DFT results

PbMnO2 (space group R-3m)
functional: PBE+U
cell volume per atom: 15 Å^3/atom

C2H7N3O2 (space group P-1), (010) in-plane biaxial strain of -2.4%
functional: MACE-MPA-0+D3(BJ) (machine-learned potential)
cell volume per atom: 8 Å^3/atom
observed: unstrained C2H7N3O2 (P-1): volume = 7.98 Å³/atom (293 K, diffraction)

Hf2ZrCo9 (space group R-3m)
functional: r2SCAN
cell volume per atom: 13 Å^3/atom

InGa6P7 (space group I-4m2), (110) in-plane biaxial strain of +2%
functional: GFN1-xTB (tight binding)
cell volume per atom: 23 Å^3/atom

černýite (copper cadmium tin sulfide), uniaxial strain ∥ [110]: +0.5%
functional: PBEsol
cell volume per atom: 21 Å^3/atom

D03 trimanganese silicide
functional: LDA
cell volume per atom: 10 Å^3/atom
observed: volume = 11.67 Å³/atom (diffraction)

TaNb6 (space group I4/mmm), (001) in-plane biaxial strain of +1.6%
functional: PBEsol
cell volume per atom: 18 Å^3/atom

V2SiGe (space group Fm-3m), at 12 GPa
functional: PBEsol
cell volume per atom: 12 Å^3/atom

TaNbSe8 (space group P422)
functional: PBEsol
cell volume per atom: 22 Å^3/atom

cubic cesium lead bromide (space group Pm-3m), uniaxial strain ∥ [110]: -0.5%
functional: PBEsol
cell volume per atom: 41 Å^3/atom
observed: unstrained CsPbBr3 (Pm-3m): volume = 40.45 Å³/atom (diffraction)

C18Br2F10N2S2 (space group P2_1/c), under 2 GPa pressure
functional: r2SCAN+D3(BJ)
cell volume per atom: 13 Å^3/atom
observed: C18Br2F10N2S2 (P21/c) at ambient pressure: volume = 14.10 Å³/atom (110 K, diffraction)

Ba3Sc2Bi4 (space group C2/m), (100) in-plane biaxial strain of -1.5%
functional: r2SCAN
cell volume per atom: 39 Å^3/atom